Computed values

[r²SCAN] SnCo2Sc in Pm-3m, cubic (remark: doubtful): B_0 = 124 GPa
[HSE06+BSE] Rb3SbF6 in R3, +2% biaxial strain in the (0001) plane, other dimensions held: exciton binding energy (lowest direct state) = 1.932 eV, energy of the first bright exciton = 3.794 eV, refractive index at 589 nm including excitonic effects = 1.637
[TASK] AgRbCsSb in P21/m, monoclinic (remark: doubtful): CBM effective mass = 0.51 m0
[PBEsol] SrCa3Po4 in Pm-3m, +1% biaxial strain in the (110) plane: CBM effective mass = 0.33 m0
[MACE-MPA-0 (machine-learned potential)] CoFe7 in Pmmm, orthorhombic: cell volume per atom = 12 Å³/atom
[evGW0@r2SCAN] Pb2Hg2MgSe5 in I-4m2, tetragonal: theoretical bandgap energy = 0.9 eV
[BEEF-vdW] CoAg2Ru2 in R3m, rhombohedral: mean density of states in a window of roughly ±0.2 eV centred on E_F = 0.940 states/eV per atom, spin polarization P close to the Fermi level = -10.27 %, largest single-site spin moment (m_max) = 1.565 Bohr magnetons
[PET-OMat-S (machine-learned potential)] NiPt2Nb in I4/mmm, tetragonal, keeping the HfPt2Ni lattice: elastic modulus C44 = 102.7 GPa, VRH Poisson's ratio = 0.316, aggregate compressional wave velocity V_P = 4.567 km s⁻¹, aggregate shear-wave velocity V_S = 2.369 km s⁻¹, elastic Debye temperature θ_D = 317.3 K
[rev-vdW-DF2] C3H12AlN in R3m, on the lattice of C3H12GaN: theoretical bandgap energy = 5.3 eV
[r2SCAN+D3(BJ)] MoSSe in Cm, monoclinic: a-axis lattice constant = 12.84 Å, lattice parameter b = 3.238 Å, unit cell dimension c = 9.767 Å, crystallographic density D_x = 5.969 g/cm3, avg. NN distance r_NN = 2.439 Å, angle β between the conventional lattice vectors a and c = 121.7 °
[EAM (force field)] Ni5Fe7 in Pmm2, orthorhombic: cell volume per atom = 11 Å³/atom
[HSE06] OsPbF6 in R-3, rhombohedral (remark: without LO-TO splitting): highest optical phonon frequency at Γ = 635 cm^-1
[r²SCAN] Pt2LaAs in I-42d, tetragonal: crystallographic density D_x = 10.17 g/cm3, avg. NN distance r_NN = 2.549 Å, a-axis lattice constant = 5.034 Å, unit cell dimension c = 15.57 Å, average nearest-neighbor distance at the 12-coordinate La site = 3.487 Å
[SevenNet-l3i5 (machine-learned potential)] ordered Cs0.75Na0.25S in Immm, orthorhombic (remark: without LO-TO splitting): highest optical phonon frequency at Γ = 473 cm^-1
[PBEsol+DMFT] Cr2Ti2N3 in I4/mmm, tetragonal: maximum dynamically screened moment of a d shell in the paramagnetic state = 1.161 Bohr magnetons, max. d-shell μ_inst = 2.270 Bohr magnetons, quasiparticle mass enhancement factor m*/m_b = 2.267
[PBEsol] CeGa in Cmcm, +1% biaxial strain in the (001) plane: largest Ga–ligand distance in the first coordination shell = 2.575 Å, ε_⊥ (normal to the (001) plane) = -0.716 %
[PBEsol+D3] BiSnHg in I4mm, tetragonal (remark: doubtful: it relaxed to a cell whose proportions differ from the given one's by over 8%): theoretical bandgap energy = 0.0 eV
[r2SCAN+D3(BJ)] oxygen difluoride (OF2) in Pnma, orthorhombic, P = 8 GPa (remark: doubtful): CBM effective mass = 1.48 m0
[PET-OMat-S (machine-learned potential)] Al2TaC2 in P63/mmc, hexagonal: VRH shear modulus G = 76.71 GPa, Hill-averaged Young's modulus = 198.2 GPa, elastic modulus C11 = 336.2 GPa, elastic modulus C12 = 48.92 GPa, elastic modulus C13 = 93.49 GPa, elastic modulus C33 = 283.0 GPa
[r²SCAN] Fe9Ge in C2/m, +1.6% uniaxial strain along [001]: mean density of states in a window of roughly ±0.2 eV centred on E_F = 0.397 states/eV per atom, spin polarization P close to the Fermi level = -10.17 %, largest single-site spin moment (m_max) = 2.594 Bohr magnetons
[SOGGA] wurtzite mercury selenide: cell volume per atom = 29 Å³/atom; vs observed: HgSe (F-43m): volume 28.15 Å³/atom (diffraction)
[PET-OMAD-S+D3(BJ) (machine-learned potential)] C28H16S2 in P21/c, monoclinic: cell volume per atom = 9 Å³/atom; vs observed: volume 10.14 Å³/atom (113 K, diffraction)
[HSEsol] Ir3Fe2 in C2/m, monoclinic, up-up-down magnetic order: theoretical bandgap energy = 0.0 eV
[rev-vdW-DF2] TiPtSi in P-62m (remark: doubtful: it includes the strain energy of another functional's geometry): energy difference ΔE with respect to the Pnma phase = 43.07 meV per atom